FrPbF3 (Pm-3m, cubic) by HSE06 → calculated maximum bandgap in the neighbourhood of the Fermi energy 3.895 eV, calculated gap between the highest occupied and lowest unoccupied levels 3.895 eV
LiAgGa2S4 (I-42m, tetragonal), germanium replacing gallium, 1-in-8 replacement by LDA → calculated maximum bandgap in the neighbourhood of the Fermi energy 0.670 eV, calculated gap between the highest occupied and lowest unoccupied levels 0.000 eV
Al2BP2As (P3m1), Sb substituting for P (next to 1 B), 1 in 18 by evGW@r2SCAN → calculated maximum bandgap in the neighbourhood of the Fermi energy 1.864 eV, calculated gap between the highest occupied and lowest unoccupied levels 1.864 eV
ordered Sr0.5Ca0.5CrO4 (I-4m2, tetragonal), neutral missing oxygen atom (site 1 of 2), supercell size: 36 atoms by DD-r2SCANH → calculated maximum bandgap in the neighbourhood of the Fermi energy 3.955 eV, calculated gap between the highest occupied and lowest unoccupied levels 3.955 eV, net spin magnetisation per cell 2 Bohr magnetons, maximum site-projected spin moment 1.006 Bohr magnetons
In2AlPAs2 (P1, triclinic) by HSE06 → calculated maximum bandgap in the neighbourhood of the Fermi energy 1.489 eV, calculated gap between the highest occupied and lowest unoccupied levels 1.489 eV
CsCuCdSe2 (Cmme, orthorhombic), bismuth replacing selenium, 1-in-12 replacement by r2SCAN+rVV10 → calculated maximum bandgap in the neighbourhood of the Fermi energy 1.435 eV, calculated gap between the highest occupied and lowest unoccupied levels 0.000 eV
ScGaAlN3 (Cmc21, orthorhombic), neutral interstitial hydrogen, supercell size: 24 atoms by HSE06 → calculated maximum bandgap in the neighbourhood of the Fermi energy 3.407 eV, calculated gap between the highest occupied and lowest unoccupied levels 0.000 eV
Zr2TiGeO8 (C222), neutral Ti interstitial, 48-atom cell by DD-r2SCANH (remark: doubtful: the run may have ended in a false, metastable or unconverged electronic or spin state) → calculated maximum bandgap in the neighbourhood of the Fermi energy 1.452 eV, calculated gap between the highest occupied and lowest unoccupied levels 0.000 eV, maximum site-projected spin moment 0.462 Bohr magnetons
TeO2 (Ima2, orthorhombic) by LDA → calculated maximum bandgap in the neighbourhood of the Fermi energy 2.460 eV, calculated gap between the highest occupied and lowest unoccupied levels 2.460 eV; vs experimental value: TeO2 (α, P41212): optical gap 3.75 eV
ScInGaN3 (P3m1, trigonal), yttrium replacing scandium (site 2 of 2), 1-in-6 replacement by HSE06 → calculated maximum bandgap in the neighbourhood of the Fermi energy 1.934 eV, calculated gap between the highest occupied and lowest unoccupied levels 1.934 eV
In4GaAl2As7 (P1, triclinic) by HSE03 → calculated maximum bandgap in the neighbourhood of the Fermi energy 0.980 eV, calculated gap between the highest occupied and lowest unoccupied levels 0.980 eV
ScSeS (P-1, triclinic), neutral missing selenium atom, supercell size: 36 atoms by GW (G₀W₀@r2SCAN) → calculated maximum bandgap in the neighbourhood of the Fermi energy 2.067 eV, calculated gap between the highest occupied and lowest unoccupied levels 2.067 eV
BeZnGe2N4 (I-4, tetragonal) by HSE06 → calculated maximum bandgap in the neighbourhood of the Fermi energy 3.868 eV, calculated gap between the highest occupied and lowest unoccupied levels 3.868 eV
UMnO4 (Imma, orthorhombic), neutral missing manganese atom, supercell size: 24 atoms by PBE0 (remark: doubtful) → calculated maximum bandgap in the neighbourhood of the Fermi energy 0.718 eV, calculated gap between the highest occupied and lowest unoccupied levels 0.000 eV
y-Y2Si2O7, bromine replacing oxygen (site 3 of 5), 1-in-28 replacement by r²SCAN → calculated maximum bandgap in the neighbourhood of the Fermi energy 3.139 eV, calculated gap between the highest occupied and lowest unoccupied levels 1.228 eV
LaCN2F (Cmcm, orthorhombic) by vdW-DF-C09 → calculated maximum bandgap in the neighbourhood of the Fermi energy 2.707 eV, calculated gap between the highest occupied and lowest unoccupied levels 2.707 eV
LaTa3O9 (Pnma, orthorhombic), neutral missing oxygen atom (site 4 of 6), supercell size: 52 atoms by optB88-vdW → calculated maximum bandgap in the neighbourhood of the Fermi energy 2.358 eV, calculated gap between the highest occupied and lowest unoccupied levels 0.153 eV; vs experimental value: undoped LaTa3O9 (perovskite): band gap 3.87 eV
β-GaN, manganese replacing gallium, 1-in-16 replacement by HSE06 → calculated maximum bandgap in the neighbourhood of the Fermi energy 1.838 eV, calculated gap between the highest occupied and lowest unoccupied levels 0.000 eV, net spin magnetisation per cell 4 Bohr magnetons, maximum site-projected spin moment 3.966 Bohr magnetons; vs experimental value: undoped GaN (zincblende, F-43m): band gap 3.3 eV (0 K, direct)
Na2MnSiSe4 (P-4, tetragonal), neutral manganese antisite on the sodium site (site 1 of 3), supercell size: 32 atoms by HSE06 (remark: doubtful: the moment doesn't fit the electron count, so bands are partly filled on this k-mesh) → calculated maximum bandgap in the neighbourhood of the Fermi energy 2.455 eV, calculated gap between the highest occupied and lowest unoccupied levels 0.000 eV, net spin magnetisation per cell 4.25 Bohr magnetons, maximum site-projected spin moment 4.478 Bohr magnetons
ordered In0.2Al0.8N (Imm2, orthorhombic) by DD-RSH-CAM → calculated maximum bandgap in the neighbourhood of the Fermi energy 4.062 eV, calculated gap between the highest occupied and lowest unoccupied levels 4.062 eV; vs experimental value: In0.2Al0.8N (alloy, P63mc): band gap 4.24 eV (film, along c, 300 K, spectroscopic ellipsometry)
ScCd3InO6 (R3m, rhombohedral), neutral scandium antisite on the indium site, supercell size: 44 atoms by HSE06 → calculated maximum bandgap in the neighbourhood of the Fermi energy 1.949 eV, calculated gap between the highest occupied and lowest unoccupied levels 1.949 eV
Cs2InF5 (P4/mmm, tetragonal) by HSE06 → calculated maximum bandgap in the neighbourhood of the Fermi energy 7.050 eV, calculated gap between the highest occupied and lowest unoccupied levels 7.050 eV
wurtzite MgTe by r2SCANh → calculated maximum bandgap in the neighbourhood of the Fermi energy 3.611 eV, calculated gap between the highest occupied and lowest unoccupied levels 3.611 eV; vs experimental value: band gap 3.49 eV (β, wurtzite, direct)
Ga3Al4P6As (Cm, monoclinic), neutral missing aluminum atom (site 1 of 4), supercell size: 28 atoms by HSE06 (remark: doubtful: the moment doesn't fit the electron count, so bands are partly filled on this k-mesh) → calculated maximum bandgap in the neighbourhood of the Fermi energy 1.136 eV, calculated gap between the highest occupied and lowest unoccupied levels 0.000 eV, net spin magnetisation per cell 2 Bohr magnetons, maximum site-projected spin moment 0.430 Bohr magnetons